Computed values

GaAs by GLLB-SC → orientationally averaged effective hole mass (harmonic average) 0.070 mₑ; vs experiment: hole mass 0.48 m_e (density-of-states)
Bi2Zn3S2Cl8 (#12) by PBE+D3(BJ) → D_calc 4.490 g cm⁻³, average nearest-neighbor distance 2.551 Å, a 12.40 Å, b-axis lattice constant 7.219 Å, c 8.992 Å, lattice angle β of the conventional cell 117.9 °
SnPtTe4 (P2/m), -2.4% uniaxial strain along [010] by LAK → density of states N(E) averaged over approximately EF ± 0.2 eV 0.305 states/eV per atom
Mn2Sb (#129), FM ordering by PBEsol → formation energy 0.12 eV/atom; vs experiment: Mn2Sb (P4/nmm): formation enthalpy -27 kJ/mol (give or take 0.015, at 298 K, by direct synthesis calorimetry)
TiSiC2 (#115) by SevenNet-0 (machine-learned potential) → V/N 11.7 A^3/atom
PtPdSe2S2, two-dimensional (2D) nanosheet, uniaxial Δa/a0 = +2.25% at fixed transverse dimensions, with a the shortest lattice vector by PBEsol (remark: without LO-TO splitting) → maximum zone-center phonon frequency (no LO-TO splitting) 417 cm^-1
Cu3PS3 (#161) by r2SCAN → orientationally averaged effective hole mass (harmonic average) 0.641 mₑ
TaW3Se4Te4 (#25) by r2SCAN (remark: doubtful: it includes the strain energy of another functional's geometry) → formation energy -0.39 eV/atom
NiCu3K4F12 (#229) by PBE+U → maximum site-projected spin moment 1.800 Bohr magnetons
W by PBE → N(EF) 0.419 states/eV per atom, ⟨vF⟩ 8.326 10⁵ m/s
GeTe, two-dimensional (2D) nanosheet by LDA → calculated bandgap 0.62 eV
Pt3Co3Fe2 (#47) by EAM (force field) → incompressibility 200 GPa
ZnCu3F8 (#65) by revPBE → magnetization M 0.25 μB per atom
WHfO4 (#31), +1.2% (001) biaxial strain by WC → V/N 11.9 A^3/atom
NiRu3 (#187) by r2SCAN → V/N 12.9 A^3/atom
Co4GeBi (#187) by LDA → density of states N(E) averaged over approximately EF ± 0.2 eV 1.210 states/eV per atom, maximum site-projected spin moment 0.000 Bohr magnetons
PbMgSSe (Pmm2) by AM05 → calculated bandgap 0.43 eV
Ge2Si (#164) by GFN1-xTB (tight binding) (remark: without LO-TO splitting) → maximum zone-center phonon frequency (no LO-TO splitting) 328 cm^-1
AlBN2 (#160), -2% (0001) biaxial strain by SevenNet-l3i5 (machine-learned potential) → E_strain 11.88 meV per atom, mean biaxial stress (tension positive) -11.63 GPa
Sn2NBr, two-dimensional (2D) nanosheet by PBE → calculated bandgap 0.68 eV
VTaS5 (#38), at the lattice parameters of TaNbS5 by vdW-DF-cx → magnetization M 0.09 μB per atom
PdNa2As2 (#63) by HSE06@PBE (remark: doubtful: the step to a band edge, which was taken from another method's bands, may not hold here) → calculated direct band gap 1.155 eV
Ag2AuAsS4 (#111) by WC → formation energy 0.04 eV/atom
Al5BN6 (#146) by WC (remark: doubtful: it includes the strain energy of another functional's geometry) → formation energy -1.54 eV/atom